Simulation summary

Formula & Space group & Case & Functional & Remark & Result & experiment \\
\hline
tetragonal CaGeO & P4/nmm & fixed CaGeN cell & SCAN & - & N(E) within ~0.2 eV of E_F 0.248 states/eV per atom & - \\
triclinic Ba₃SrN₄Cl₂ & P1 & - & PBEsol & - & E_f -1.33 eV/atom & - \\
MgMoN2 & P63/mmc & -4.5% biaxial strain in the (10-10) plane & r2SCAN & - & average volume per atom 9.0 Å³/atom & unstrained MgMoN2 (P63/mmc): volume 9.68 Å³/atom (298 K, diffraction) \\
orthorhombic W₂Co & Fmmm & - & PBEsol+DMFT & - & largest lasting magnetic moment of any d shell in the paramagnetic regime 0.178 μ_B; maximum instantaneous local moment of a d shell 1.458 μ_B; quasiparticle mass enhancement 1/Z 1.254 & - \\
cubic Ca₆SnO₈ & Fm3̄m & - & rSCAN & doubtful: it includes the strain energy of another functional's geometry & E_f -3.02 eV/atom & - \\
cubic V₂MoRe & F4̄3m & - & RPA@r²SCAN & - & E_f -0.24 eV/atom & - \\
tetragonal CaAg₂Ge₂ & I4/mmm & fixed CaNi₂Ge₂ cell & r2SCAN & - & average distance from each atom to its closest neighbor 2.478 Å; average distance from the Ag site to its 4 nearest neighbors 2.458 Å & - \\
tetragonal HfTiN₂S & I4mm & +1% biaxial strain parallel to (001), zero out-of-plane strain & LDA & - & min. optical phonon freq. at Γ (imag. as negative) 73.19 cm^-1 & - \\
TaWSe3S & Pm & -0.75% biaxial strain in the (001) plane & rMS-RPBEl & - & N(E) within ~0.2 eV of E_F 0.492 states/eV per atom & - \\
tetragonal CaRhGeSi₂ & I4mm & - & HSE06 & - & average volume per atom 17.7 Å³/atom & - \\
PbBiO2F & P21/m & +1.5% uniaxial strain along [001] & r2SCAN & - & static dielectric constant κ 27.3 & - \\
orthorhombic Hf₂CSi & Pmn2₁ & - & PET-OMat-S (machine-learned potential) & - & E_f -0.53 eV/atom & - \\